Simulation summary

* A15 Nb3Al [Pm-3n], -1.5% uniaxial strain along [001]: HSE06 computed band gap 0.00 eV; vs experiment: unstrained Nb3Al (Pm-3n): band gap = 0 eV (a metal, no gap)
* tetragonal GaIn₄Au₃Ba₂ [P-4m2], -1.5% biaxial strain parallel to (100), zero out-of-plane strain: r²SCAN computed band gap 0.00 eV